DFT results

When Br3InTl in R3 is calculated with LAK, the calculated widest gap in the density of states around E_F is 2.099 eV and the calculated energy gap between occupied and unoccupied states is 2.099 eV. We ran HSE06 on the neutral Ga self-interstitial (Ga_i) in BGaNP in P3m1 (36-atom cell) and found that its calculated widest gap in the density of states around E_F is 0.383 eV and its calculated energy gap between occupied and unoccupied states is 0.000 eV. When neutral interstitial H (H_i) in barium bromide (BaBr2) in P31m (27-atom cell) is calculated with HSE06, the calculated widest gap in the density of states around E_F is 2.595 eV, the calculated energy gap between occupied and unoccupied states is 2.595 eV, the net spin magnetization integrated over the cell is 1 Bohr magnetons and the maximum site-projected spin moment is 0.255 Bohr magnetons. We ran mBJ on a neutral Na vacancy in KNa2Au3P2 in R-3m (32-atom cell) and found that its calculated widest gap in the density of states around E_F is 1.109 eV and its calculated energy gap between occupied and unoccupied states is 0.000 eV. When MgCd2Hg2Te5 in F222 is calculated with PBE0+SOC, the calculated widest gap in the density of states around E_F is 1.295 eV and the calculated energy gap between occupied and unoccupied states is 1.295 eV. When Bi substituting for Cu in CuPN2 in I-42d (1 in 8) is calculated with N12-SX, the calculated widest gap in the density of states around E_F is 1.787 eV, the calculated energy gap between occupied and unoccupied states is 0.488 eV, the net spin magnetization integrated over the cell is 0.006 Bohr magnetons and the maximum site-projected spin moment is 0.002 Bohr magnetons. We ran DSH on a neutral O vacancy (Vac_O) (site 8 of 10) in NbO10TaV2 in P1 (28-atom cell) and found that its calculated widest gap in the density of states around E_F is 4.496 eV, its calculated energy gap between occupied and unoccupied states is 4.496 eV, its net spin magnetization integrated over the cell is 2 Bohr magnetons and its maximum site-projected spin moment is 0.833 Bohr magnetons. When an O dopant on a F site (O_F) (2-fold site) in AgF6NaTl2 in R3 (1 in 18) is calculated with HSE06, the calculated widest gap in the density of states around E_F is 2.217 eV, the calculated energy gap between occupied and unoccupied states is 2.217 eV, the net spin magnetization integrated over the cell is 1 Bohr magnetons and the maximum site-projected spin moment is 0.510 Bohr magnetons. We ran B3LYP+SOC on Ge substituting for Si (4-fold site) in Co3Si7 in Im-3m (3.57% Ge) (remark: doubtful: differences from other cells or methods may come from unequal k-meshes, smearings or other settings) and found that its calculated widest gap in the density of states around E_F is 0.837 eV and its calculated energy gap between occupied and unoccupied states is 0.837 eV. When a Be dopant on a Zn site (Be_Zn) in LiNbO3-type zinc metastannate in R3c (1 in 8) is calculated with HSE06, the calculated widest gap in the density of states around E_F is 3.221 eV and the calculated energy gap between occupied and unoccupied states is 3.221 eV. As measured, undoped ZnSnO3 (R3c) has a band gap of 3.4 eV. We ran HISS+SOC on Pb7S6Se2Sn in P-1 and found that its calculated widest gap in the density of states around E_F is 0.254 eV and its calculated energy gap between occupied and unoccupied states is 0.254 eV. We ran PBEsol on a neutral Cs vacancy (V_Cs) in CsCu3K2Sb2 in R-3m (32-atom cell) and found that its calculated widest gap in the density of states around E_F is 0.601 eV and its calculated energy gap between occupied and unoccupied states is 0.000 eV. We ran PBEsol on a neutral O vacancy (next to 1 Pb, 1 Ti and 1 Zr) in Pb2ZrTiO6 in Cm (40-atom cell) (remark: doubtful) and found that its calculated widest gap in the density of states around E_F is 1.321 eV. We ran DD-RSH-CAM on magnesium oxide (MgO) in Ibam and found that its calculated widest gap in the density of states around E_F is 7.075 eV and its calculated energy gap between occupied and unoccupied states is 7.075 eV. As measured, MgO (rock-salt, Fm-3m) has a band gap of 7.8 eV (approximate). When a neutral O vacancy (V_O) in Ca3CoMnO6 in R-3c (44-atom cell) is calculated with HISS, the calculated widest gap in the density of states around E_F is 2.064 eV, the calculated energy gap between occupied and unoccupied states is 2.064 eV, the net spin magnetization integrated over the cell is 24 Bohr magnetons and the maximum site-projected spin moment is 3.274 Bohr magnetons. Experimentally, Ca3CoMnO6 (R-3c) has a band gap of 1.73 eV (film, UV-visible absorption). We ran LDA on Ag5Cl5Hg4P8 in C2/m and found that its calculated widest gap in the density of states around E_F is 1.028 eV and its calculated energy gap between occupied and unoccupied states is 1.028 eV. When a Re dopant on a Zn site (Re_Zn) in zinc telluride (ZnTe) in P6_422 (1 in 12) is calculated with HSE06, the calculated widest gap in the density of states around E_F is 0.633 eV, the calculated energy gap between occupied and unoccupied states is 0.633 eV, the net spin magnetization integrated over the cell is 1 Bohr magnetons and the maximum site-projected spin moment is 0.853 Bohr magnetons. In the lab, undoped ZnTe (phase not stated) shows a band gap of 2.37 eV (80 K, direct). We ran HSE06 on a Hf dopant on a Sc site (Hf_Sc) in BiO4Sc in Cmmm (1 in 4) and found that its calculated widest gap in the density of states around E_F is 1.883 eV and its calculated energy gap between occupied and unoccupied states is 0.000 eV. When SSeTe2Zn4 in Pmm2 is calculated with r2SCAN+D4, the calculated widest gap in the density of states around E_F is 1.461 eV and the calculated energy gap between occupied and unoccupied states is 1.461 eV. When a Sb dopant on a Ni site (Sb_Ni) in ClHNiO in Cm (1 in 9) is calculated with PBEsol, the calculated widest gap in the density of states around E_F is 0.859 eV and the calculated energy gap between occupied and unoccupied states is 0.000 eV. We ran HSE06 on Se substituting for S (next to 1 In, 2 Mg and 1 Sc) in MgScInS4 in Imma (1 in 16) and found that its calculated widest gap in the density of states around E_F is 1.559 eV and its calculated energy gap between occupied and unoccupied states is 1.559 eV. When a Te dopant on a Cl site (Te_Cl) in CdCl3Fr in P6_3/mmc (1 in 18) is calculated with HSEsol, the calculated widest gap in the density of states around E_F is 2.215 eV, the calculated energy gap between occupied and unoccupied states is 1.423 eV, the net spin magnetization integrated over the cell is 1 Bohr magnetons and the maximum site-projected spin moment is 0.601 Bohr magnetons. When a Pb dopant on an Al site (Pb_Al) in AlCd2LiSe4 in I-4 (1 in 5) is calculated with HSE06, the calculated widest gap in the density of states around E_F is 1.020 eV, the calculated energy gap between occupied and unoccupied states is 0.548 eV, the net spin magnetization integrated over the cell is 1 Bohr magnetons and the maximum site-projected spin moment is 0.139 Bohr magnetons. We ran PBEsol on Cl substituting for Te in ZnInAsTe in R3m (1 in 7) and found that its calculated widest gap in the density of states around E_F is 0.234 eV and its calculated energy gap between occupied and unoccupied states is 0.000 eV.